First-principles data

rev-vdW-DF2 run on cubic Laves phase YbAl2 finished: lattice constant a = 7.830 Å; vs observed: a = 7.884 Å (powder XRD)
G0W0@r2SCAN, plus r2SCAN's shift by spin-orbit coupling run on K2ReH9 [P-62m], on the r2SCAN structure finished: theoretical minimum vertical gap between the valence and conduction bands = 7.93 eV
r2SCANh run on 1T-TiTe2 [P-3m1] finished: volume = 29.0 Å³/atom; vs observed: volume = 26.76 Å³/atom (diffraction)
r2SCAN+D4 run on lacunar spinel GaMo4S8 [F-43m] finished: E_form = -0.95 eV per atom
HSE06+D3 run on orthorhombic ZnGeN2 [Pna21] finished: volume = 11.1 Å³/atom; vs observed: volume = 11.40 Å³/atom (diffraction)
r2SCAN+rVV10 run on FeSiO3 [Pbca] finished: E_form = -2.35 eV per atom; vs observed: formation enthalpy = -2390.4 kJ/mol for Fe2Si2O6 (ferrosilite, 298 K)
AM05 run on alpha-W finished: aggregate shear modulus = 161 GPa, E_iso = 416 GPa, ν (polycrystalline) = 0.290, elastic stiffness constant C11 = 560 GPa, elastic stiffness constant C12 = 216 GPa, elastic stiffness constant C13 = 216 GPa; vs observed: shear modulus = 152 GPa (single crystal, same in all directions), Young's modulus = 411 GPa (fiber), Poisson's ratio = 0.28 (bcc), C11 = 523.3 GPa (single crystal, 298 K), C12 = 204.4 GPa (bcc, 298 K)
r2SCAN0 run on Zr2SnC MAX phase [P63/mmc] finished: E_form = -0.93 eV per atom
r2SCANh run on zinc-blende CdTe [F-43m] finished: elastic stiffness constant C33 = 52.5 GPa, elastic stiffness constant C44 = 20.9 GPa, elastic stiffness constant C66 = 20.9 GPa; vs observed: C44 = 19.9 GPa (cubic, single crystal)
rVV10 run on C40 NbSi2 finished: volume = 14.9 Å³/atom; vs observed: volume = 14.60 Å³/atom (diffraction)
vdW-DF3-opt2 run on Ca3Cr2Si3O12 [Ia-3d] finished: bulk elastic modulus = 155 GPa; vs observed: bulk modulus = 165.2 GPa (uvarovite)
optB86b-vdW run on CdCl2-type NiCl2 [R-3m] finished: Ni spin moment = 1.45 μB; vs observed: ordered moment = 2.11 μB (for Ni)
r²SCAN run on L12 LuPd3 finished: volume = 16.6 Å³/atom; vs observed: volume = 16.43 Å³/atom (diffraction)
vdW-DF-cx run on fluorite EuF2 finished: Eu spin moment = 6.71 μB
BEEF-vdW run on Heusler Ni2TiGa [Fm-3m] finished: Ni spin moment = 0.00 μB, Ti spin moment = 0.00 μB
OFR2 run on Nb2CAs MAX phase [P63/mmc] finished: longitudinal wave velocity vl = 7.00 km s⁻¹, transverse sound velocity vt = 4.02 km s⁻¹, Debye temperature TD = 544 K; vs observed: Debye temperature = 520 K (211 MAX phase, calorimetric)
HSE run on CeRhIn5 [P4/mmm] finished: E_form = -0.63 eV per atom
r2SCAN0 run on CeSi (cerium silicide) [Pnma] finished: E_form = -0.95 eV per atom
rev-vdW-DF2 run on Nb-Au compound NbAu2 [P6/mmm] finished: volume = 17.2 Å³/atom; vs observed: volume = 16.69 Å³/atom (diffraction)
PBE0 run on alpha-BiB3O6 [C2] finished: elastic stiffness constant C33 = 128 GPa, elastic stiffness constant C44 = 9.6 GPa, elastic stiffness constant C66 = 70.8 GPa
r²SCAN run on β-Ti3Au [Pm-3n] finished: cohesive energy (Ec) = 4.73 eV per atom
BLYP run on La3S4 (lanthanum sulfide) [I-43d] finished: lattice constant a = 8.939 Å; vs observed: a = 8.724 Å (single crystal, 300 K)
r2SCANh run on monoclinic CuMnO2 (remark: in its own antiferromagnetic order) finished: magnetization M = 0.00 Bohr magnetons per atom
PBE+U run on ilmenite-type NiTiO3 (remark: the highest of several in any direction) finished: ωLO(q → 0) = 745 cm-1